First-principles data

MnOsAl (P4/nmm, no. 129), +2% [100] uniaxial strain, lateral dimensions fixed | optB88-vdW | theoretical VBM–CBM gap: 0.00 eV
PbSc2RuO6 (R3, no. 146) | LDA+SOC | net spin moment: 0.20 μB per atom
Pt8NiPd (P4/m, no. 83), ε_biax = -1.6% in the (001) plane | HSEsol (remark: doubtful) | V/N: 14.4 Å³/atom
NiCuSb2 (P-3m1, no. 164), ε_biax = +1% in the (11-20) plane | TPSS | DOS within ~0.2 eV of E_F: 0.379 states/eV per atom | average Fermi velocity: 7.410 10⁵ m/s
Sc2GaN3 (P3m1) | PET-OMAD-S (machine-learned potential) (remark: without LO-TO splitting) | top zone-centre optical mode: 663 cm⁻¹
CdZn2HgSTe3 (Amm2, no. 38) | PET-OMat-S (machine-learned potential) | Hill shear modulus: 17.63 GPa | Young's modulus (Voigt–Reuss–Hill average): 46.31 GPa | frequency of the highest optical mode at Γ in the computed cell: 233.0 cm⁻¹ | enthalpy of mixing ΔH_mix from the Amm2 end members CdHg3STe3 and CdZn3STe3: 11.59 meV atom⁻¹ | Poisson's ratio from the Hill-averaged bulk and shear moduli: 0.314 | polycrystalline longitudinal sound velocity: 3.325 km/s
AlLa3Y2 (P4/mmm, no. 123), cell parameters taken from MgLa3Y2 | vdW-DF-cx | DOS within ~0.2 eV of E_F: 1.412 states/eV per atom
V2Ni (P-3m1) | PET-OMat-S (machine-learned potential) | lowest optical phonon frequency at Γ (imaginary shown as negative): 69.72 cm⁻¹
NaNCO (Cmcm) | r²SCAN+D3(BJ) | theoretical density: 1.950 g/cc | average nearest-neighbor distance ⟨d_NN⟩: 1.514 angstrom | unit-cell edge length b: 10.67 angstrom
VC (Cmcm, no. 63) | HSE | theoretical VBM–CBM gap: 0.00 eV; vs experimental value: VC (NaCl type, Fm-3m): band gap = 0 eV (a metal, no gap)
PbSe2 (Pa-3, no. 205) | r²SCAN | V/N: 31.5 Å³/atom
FeSi (Pm-3m, no. 221) | PET-MAD-S 1.6 (machine-learned potential) (remark: without LO-TO splitting) | top zone-centre optical mode: 347 cm⁻¹; vs experimental value: FeSi (cubic B20, P213): highest zone-centre phonon = 436 cm⁻¹ (Raman scattering)